DFT results

Formula	Symmetry	experiment	Method	Volume [A^3/atom]
monoclinic NaCo2O4	P21/m	-	PBEsol	10.7
tetragonal BaCdO2	I-42d	BaCdO2 (Pnma): volume = 16.86 Å³/atom (diffraction)	PBE	19.3
tetragonal TiPt8	I4/mmm	volume = 14.96 Å³/atom (diffraction)	PBE	15.5
triclinic MgSO3·5H2O	P1	-	r2SCAN+rVV10	9.3
orthorhombic PdPS	Cmc21	-	r2SCAN	19.0
hexagonal SrPtP	P63/mmc	-	r2SCAN	22.0
tetragonal BaAu2SiS4	I-42m	-	HSE06	22.9
cubic Ni2VO4	Fd-3m	-	r2SCAN	10.0
tetragonal H2SiO	P-4	-	r2SCAN+D4	13.1
monoclinic Y2ZrO5	C2/c	-	r2SCAN	14.3
ScAlCO	P63mc	ScAlCO (R-3m): volume = 11.55 Å³/atom (293 K, diffraction)	r2SCAN+rVV10	11.5
rhombohedral MgIn2Se4	R-3m	-	r2SCAN+rVV10	27.2